First-principles data

When monoclinic KClO3 is calculated with r²SCAN+rVV10, the computed least direct gap is 5.88 eV. Experiment gives it a band gap of 8.0 eV (reflection and photoemission yield spectra).
When RbBi2 [Fd-3m] is calculated with BLYP, the lattice constant a is 9.964 Å. When it is measured, a = 9.601 Å (C15 Cu2Mg type).
When YbP [Fm-3m] is calculated with SCAN, the volume is 22 Å³ per atom. As measured, it has a volume of 21.39 Å³/atom (diffraction).
We ran hybrid DFT (HSE06) on B1 DyAs (remark: 4f levels left out) and found that its computed band gap is 0.0 eV.
We ran DFT (r2SCAN) on orthorhombic Rb2CuCl4 [Cmce, No. 64] and found that its computed band gap is 0.8 eV.
When NaCl-type YbTe is calculated with PBE+D3, the formation energy is -1.6 eV per atom.
When rock-salt AgCl [Fm-3m, No. 225] is calculated with B3LYP, the computed band gap is 2.7 eV. When it is measured, the band gap is 3.25 eV (4.2 K, optical absorption).
We ran PBEsol with its own U and V on chalcopyrite MnGeAs2 (on the r2SCAN structure) and found that its computed band gap is 1.1 eV.
When sulvanite Cu3VS4 is calculated with MS2, the volume is 19 Å³ per atom. In the lab, Cu3VS4 (P-43m) shows a volume of 19.59 Å³/atom (diffraction).
When CaV2O6 [C2/m] is calculated with DFT (r2SCAN), the cohesive energy is 5.97 eV per atom.
We ran vdW-DF2 on colquiriite-type LiSrAlF6 and found that its lattice constant a is 5.172 Å and its lattice constant c is 10.414 Å. When it is measured, a = 5.084, c = 10.21 Å (LiCaAlF6 type).
When cubic YbAs [Fm-3m, No. 225] is calculated with BLYP, the bulk modulus is 51 GPa. As measured, it has a bulk modulus of 85 GPa (295 K, synchrotron powder X-ray diffraction under pressure).
When monoclinic CsSbS2 [P21/c, No. 14] is calculated with r²SCANh, the computed band gap is 2.7 eV.
When aragonite-type SrCO3 is calculated with rVV10, the volume is 13 Å³ per atom. In experiments on it, the volume is 12.76 Å³/atom (diffraction).
When B6P [R-3m] is calculated with BLYP, the lattice constant a is 6.026 Å and the lattice constant c is 11.940 Å. When it is measured, a = 5.984, c = 11.85 Å (rhombohedral, hexagonal axes).
We ran PBE0 on orthorhombic La3CuO2S3 [Pnma, No. 62] and found that its lattice constant a is 14.044 Å, its lattice constant b is 3.935 Å and its lattice constant c is 12.547 Å. As measured, La3CuO2S3 (Pnma) has a = 14.032, b = 3.934, c = 12.521 Å (diffraction, on the paper's own axes).
When AlB2-type MgB2 [P6/mmm, No. 191] is calculated with LAK, the bulk modulus is 158 GPa. In experiments on it, the bulk modulus is 151 GPa (X-ray powder diffraction in diamond anvil cell).
When crednerite (CuMnO2) is calculated with rVV10, the lattice constant a is 5.656 Å, the lattice constant b is 2.896 Å, the lattice constant c is 5.956 Å and the cell angle β is 103.92 degrees. In experiments on it, a = 5.592, b = 2.883, c = 5.892 Å (on the paper's own axes).
When olivine-type BeAl2O4 is calculated with rVV10, the elastic constant C33 is 482 GPa, the elastic constant C44 is 132 GPa and the elastic constant C66 is 127 GPa.
We ran r²SCAN+D4 on C14 ScOs2 and found that its lattice constant a is 5.175 Å and its lattice constant c is 8.493 Å. In the lab, it shows a = 5.179, c = 8.484 Å (C14).
When monoclinic KInS2 [C2/c, No. 15] is calculated with revPBE+D3, the lattice constant a is 10.959 Å, the lattice constant b is 10.961 Å, the lattice constant c is 14.929 Å and the cell angle β is 98.29 degrees.
When TiP-type MoC is calculated with OFR2, the volume is 10 Å³ per atom.
We ran r²SCAN+D3 on tetragonal ZrSiS [P4/nmm, No. 129] and found that its elastic constant C33 is 221 GPa, its elastic constant C44 is 94.5 GPa and its elastic constant C66 is 137 GPa.
When scheelite-type PbWO4 [I41/a] is calculated with optB88-vdW, the computed band gap is 3.3 eV. As measured, it has a band gap of 3.9 eV (scheelite).
We ran r²SCAN+rVV10 on Heusler Ru2TiSn and found that its cohesive energy is 6.11 eV per atom.
When NaCl-type ThN is calculated with r²SCAN+D4, the volume is 17 Å³ per atom. In experiments on ThN (Fm-3m), the volume is 17.01 Å³/atom (diffraction).
We ran PBE+U on orthorhombic Mn2SiO4 [Pnma, No. 62] and found that its volume is 12 Å³ per atom. In the lab, it shows a volume of 11.61 Å³/atom (diffraction).
We ran revPBE on orthorhombic PbB4O7 [Pmn21, No. 31] and found that its formation energy is -2.1 eV per atom. Experimentally, PbB4O7 (Pmn21) has a formation enthalpy of -2858 kJ/mol (298 K).
When scheelite-type BaWO4 [I41/a, No. 88] is calculated with vdW-DF2, the volume is 18 Å³ per atom.
When cubic vacancy-ordered double perovskite Rb2TeI6 is calculated with BEEF-vdW, the formation energy is -0.8 eV per atom.
We ran B3LYP on calcite-type GaBO3 [R-3c, No. 167] and found that its computed least direct gap is 6.19 eV.
When cubic Cd4As2I3 [Pa-3, No. 205] is calculated with r²SCAN+D4, the formation energy is -0.5 eV per atom.